Formula & Space group & System & Functional & Remark & Result & experiment \\
\hline
rock-salt SnS & - & - & SevenNet-l3i5 (machine-learned potential) & - & bulk modulus B$_0$ 58 GPa & SnS (Pnma): bulk modulus = 38.68 GPa (polycrystal, 97% dense, ultrasonic speeds) \\
Ti$_2$Ni$_2$GeSi$_3$ & Pm & (001) biaxial strain, ε = +1% & DFT (PBE) & - & volume per atom 14.3 Å³ per atom & - \\
GeHf$_2$O$_6$ & C222 & (100) biaxial strain, ε = +1% & CHGNet 0.3.0 (machine-learned potential) & - & volume per atom 22.0 Å³ per atom & - \\
Ba$_3$NiO$_4$F & I4/mcm & - & PBE+U & - & enthalpy of formation -2.65 eV/atom & - \\
GeSSe & P3m1 & - & r²SCAN+rVV10 & - & volume per atom 21.4 Å³ per atom & - \\
rock-salt CaTe & Fm-3m & - & DFT (PBEsol) & - & volume per atom 31.2 Å³ per atom & volume = 31.93 Å³/atom (diffraction) \\
Hf$_2$Ti$_2$CrC$_5$ & R$\bar{3}$m & - & DFT (PBEsol) & doubtful & electronic DOS in a window of about ±0.2 eV centered on the Fermi energy 0.261 states/eV per atom & - \\
Pb2TiSnO6 & P4/mmm & on the lattice of Ca2TiSnO6 & mBJ & doubtful & hole effective mass (harmonic mean over directions) 0.556 m0 & - \\
rhombohedral CrLaO3 & - & - & SevenNet-0 (machine-learned potential) & - & volume per atom 12.2 Å³ per atom & volume = 11.79 Å³/atom (diffraction) \\
BaCaTi2O6 & P4/mmm & +3% biaxial strain in the (001) plane & rigid-ion Morse (force field) & - & strain energy 15.84 meV atom⁻¹; mean in-plane stress (negative in compression) 6.663 GPa & - \\
Sc$_2$Ge$_2$S$_5$ & P$\bar{3}$m1 & - & rev-vdW-DF2 & - & calculated lowest direct bandgap 0.944 eV & - \\
SnGeSi2O8 & Pm & -2% biaxial strain in the (010) plane & DFT (PBE) & - & unit cell dimension a 4.327 Å; unit cell dimension b 2.932 Å; c-axis lattice parameter 8.805 Å; crystallographic density D$_x$ 5.581 g cm⁻³; mean distance to the closest neighbouring atom 1.832 Å; minimum first-shell distance around O 1.766 Å & - \\
Hf3Si3N8 & P-6 & - & DFT (PBEsol) & - & lowest zone-center optical phonon frequency (negative if imaginary) -92.77 cm^-1; one-third of the trace of the high-frequency dielectric tensor 5.613; direction-averaged n(0) 2.369; double refraction (n$_e$ − n$_o$) 0.065 & - \\
BaFe$_2$PbO$_6$ & P4/mmm & - & MACE-MPA-0 (machine-learned potential) & without LO-TO splitting & highest Γ-point phonon frequency 419 cm^-1 & - \\
Co$_2$PdSi$_6$ & Immm & - & PW91 & - & electronic DOS in a window of about ±0.2 eV centered on the Fermi energy 0.282 states/eV per atom & - \\
Al$_6$P$_5$As & P3m1 & under 3 GPa pressure & GFN1-xTB (tight binding) & - & volume per atom 20.6 Å³ per atom & - \\
TiTa$_2$Nb$_3$N$_6$ & Cm & +2.25% [001]/[010] shear strain & DFT (PBEsol) & - & electronic DOS in a window of about ±0.4 eV centered on the Fermi energy 0.356 states/eV per atom; strain energy 2.811 meV atom⁻¹; σ$_{shear}$ 3.875 GPa & - \\
ScInAlN3 & P3m1 & - & DFT (PBEsol) & - & C$_{13}$ 99.81 GPa; C$_{33}$ 439.1 GPa; C$_{44}$ 112.4 GPa; Poisson's ratio (Hill) 0.251; longitudinal acoustic velocity (polycrystalline average) 8.043 km/s; v$_t$ (polycrystal) 4.637 km/s & - \\
IrCo2 & P-3m1 & +1.6% biaxial strain in the (0001) plane, other dimensions held & SevenNet-l3i5 (machine-learned potential) & - & strain energy 13.04 meV atom⁻¹; mean in-plane stress (negative in compression) 9.565 GPa & - \\
Sr2TiRuO6 & P4/mmm & - & optB88-vdW & - & magnetic moment 0.07 μB/atom & - \\
rock-salt ZnTe & Fm-3m & - & DFT (PBE) & doubtful & crystallographic density D$_x$ 6.704 g cm⁻³; mean distance to the closest neighbouring atom 2.881 Å; unit cell dimension a 5.761 Å; mean bond length between the Zn site and its 6 nearest neighbours 2.881 Å & ZnTe (zincblende, F-43m): density = 5.7 g/cm³ \\
In$_2$Al$_2$AsSb$_3$ & Pmm2 & (100) biaxial strain, ε = +0.8% & DFT (PBEsol) & without LO-TO splitting & highest Γ-point phonon frequency 320 cm^-1 & - \\
Rh2Co3Al5 & P-6m2 & - & DFT (PBE) & - & electronic DOS in a window of about ±0.2 eV centered on the Fermi energy 0.801 states/eV per atom; spin polarization near the Fermi level -23.46 %; largest atomic spin magnetic moment 1.945 μB & - \\
Cs$_2$AgBiCl$_6$ double perovskite & Fm$\bar{3}$m & -3.6% (111) biaxial strain, out-of-plane dimension fixed & DFT (r2SCAN) & - & calculated VBM–CBM gap 2.02 eV & unstrained Cs2AgBiCl6 (cubic double perovskite, Fm-3m): band gap = 2.77 eV (powder, optical absorption) \\
α-V$_2$O$_5$ & - & (001) biaxial strain, ε = -3.6% & LDA+U & - & calculated lowest direct bandgap 2.489 eV & unstrained V2O5 (Pmmn): smallest direct gap = 2.3 eV (powder, diffuse reflectance) \\
PtCoNiAl & P4mm & - & DFT (PBE) & - & volume per atom 12.6 Å³ per atom & - \\
WTa$_3$O$_8$ & Pmmm & uniaxial [100] strain of +1.6% & DFT (PBEsol) & - & electronic DOS in a window of about ±0.4 eV centered on the Fermi energy 0.466 states/eV per atom & - \\
SnGeO2S2 & Cmmm & at 12 GPa & DFT (PBE) & doubtful & electronic DOS in a window of about ±0.2 eV centered on the Fermi energy 0.076 states/eV per atom & - \\
YBaCuFeO$_5$ & P4mm & (001) biaxial strain, ε = +1.2% & CHGNet 0.3.0 (machine-learned potential) & - & volume per atom 13.8 Å³ per atom & - \\
Cd5S2SeTe2 & I-4m2 & - & AM05 & - & calculated lowest direct bandgap 0.568 eV & - \\
ZrAgZnC2 & I-4m2 & at 6 GPa & DFT (r2SCAN) & - & electronic DOS in a window of about ±0.2 eV centered on the Fermi energy 0.398 states/eV per atom & - \\
TiPt$_2$Se$_6$ & P$\bar{3}$m1 & - & PBE+D3(BJ) & - & unit cell dimension a 3.688 Å; c-axis lattice parameter 15.66 Å; crystallographic density D$_x$ 8.209 g cm⁻³; mean distance to the closest neighbouring atom 2.534 Å & - \\